[r²SCAN+D3(BJ)-ATM] HgO (P3_221), [1-100] axis strained uniaxially by +0.75% (remark: without LO-TO splitting): ω_max(Γ) = 594 cm^-1
[PET-OMAD-S (machine-learned potential)] InGaSe3 (P6_3/mmc) (remark: without LO-TO splitting): ω_max(Γ) = 260 cm^-1
[DFT (LDA)] hexagonal NiS, +2.4% biaxial (0001) strain at constant perpendicular cell length (remark: without LO-TO splitting): ω_max(Γ) = 286 cm^-1; vs measured: unstrained NiS (R3m): highest zone-centre phonon = 370 cm⁻¹ (Raman)
[DFT-PBE] OsPAs (Pmn21), at 8 GPa (remark: without LO-TO splitting): ω_max(Γ) = 491 cm^-1
[DFT-PBE] Mg2SnSiO6 (R3), +3% biaxial strain in the (0001) plane (remark: without LO-TO splitting): ω_max(Γ) = 641 cm^-1
[PET-MAD-S 1.6 (machine-learned potential)] W2Mo (P-3m1), biaxially strained by -0.75% in the (0001) plane (remark: without LO-TO splitting): ω_max(Γ) = 207 cm^-1
[DFT-PBEsol] NaCl-type SnSe, under uniaxial strain of +1.5% in the [001] direction, other dimensions fixed (remark: without LO-TO splitting): ω_max(Γ) = 35 cm^-1
[PBE+D3(BJ)] BeBrCl (Pbam) (remark: without LO-TO splitting): ω_max(Γ) = 654 cm^-1